First-principles data

## VCo4Ge2 (#136)
GGA-PBE results
lattice constant a: 6.836 Å
lattice constant c: 3.839 Å

## MnCoP (#62), -2.25% (001) biaxial strain
GGA-PBE results
lattice constant a: 5.747 Å
lattice constant b: 3.370 Å
lattice constant c: 6.782 Å
density: 7.324 g/cm³
mean distance to the nearest neighbour: 2.259 Å
shortest distance from P to its first shell of neighbours: 2.189 Å
measured: MnCoP (Pnma): a = 5.937, b = 3.5, c = 6.716 Å (diffraction, on the paper's own axes)

## YIn3N4 (#65), +0.75% (100) biaxial strain
GGA-PBE results
lattice constant a: 6.673 Å
lattice constant b: 9.532 Å
lattice constant c: 3.427 Å
density: 7.458 g/cm³
mean distance to the nearest neighbour: 2.368 Å
shortest distance from N to its first shell of neighbours: 2.338 Å

## TaNb3C2N2 (#8), under uniaxial strain of +2% in the [010] direction
LDA results
lattice constant a: 10.67 Å
lattice constant b: 3.679 Å
lattice constant c: 6.208 Å
density: 8.555 g/cm³
mean distance to the nearest neighbour: 2.082 Å
shortest distance from C to its first shell of neighbours: 2.100 Å

## NaLaZn2Cd2P4 (#6), under uniaxial strain of +3% in the [010] direction
GGA-PBEsol results
lattice constant a: 6.940 Å
lattice constant b: 4.282 Å
lattice constant c: 7.105 Å
density: 5.044 g/cm³
mean distance to the nearest neighbour: 2.591 Å
shortest distance from Cd to its first shell of neighbours: 2.536 Å

## CaMn2O4 (#15)
GGA-PBE results
lattice constant a: 6.861 Å
lattice constant b: 9.100 Å
lattice constant c: 6.439 Å
density: 4.177 g/cm³
mean distance to the nearest neighbour: 1.963 Å
β of the conventional cell: 122.2 °
measured: CaMn2O4 (marokite, Pbcm): density = 4.64 g/cm³ (single crystal)

## W2S3Te (Imm2)
PBE+D3(BJ) results
lattice constant a: 3.234 Å
lattice constant b: 25.82 Å
lattice constant c: 5.560 Å
density: 8.460 g/cm³
mean distance to the nearest neighbour: 2.458 Å
shortest distance from Te to its first shell of neighbours: 2.705 Å

## Rh5B4 (#194), under 2 GPa pressure
GGA-PBEsol results
lattice constant a: 3.313 Å
lattice constant c: 20.07 Å
density: 9.707 g/cm³
mean distance to the nearest neighbour: 2.118 Å
shortest distance from B to its first shell of neighbours: 2.066 Å
longest distance from B to its first shell of neighbours: 2.276 Å
measured: Rh5B4 (P63/mmc) at ambient pressure: a = 3.306, c = 20.394 Å (diffraction); Rh5B4 (hexagonal, P63/mmc) at ambient pressure: density = 9.6 g/cm³ (theoretical density)

## FePtNi6 (#123)
GGA-PBEsol results
lattice constant a: 3.550 Å
lattice constant c: 7.077 Å
density: 11.23 g/cm³
mean distance to the nearest neighbour: 2.467 Å
shortest distance from Ni to its first shell of neighbours: 2.452 Å
longest distance from Ni to its first shell of neighbours: 2.561 Å

## LaAl2BO6 (#155)
GGA-PBEsol results
lattice constant a: 4.977 Å
lattice constant c: 13.92 Å
density: 5.000 g/cm³
mean distance to the nearest neighbour: 1.706 Å

## ZrHfSiO6 (#3), under 1 GPa pressure
GGA-PBEsol results
lattice constant a: 5.687 Å
lattice constant b: 6.374 Å
lattice constant c: 5.707 Å
density: 3.544 g/cm³
mean distance to the nearest neighbour: 1.764 Å
shortest distance from O to its first shell of neighbours: 1.625 Å

## Ni4Ga2AlB2 (#123)
GGA-PBE results
lattice constant a: 8.285 Å
lattice constant c: 2.828 Å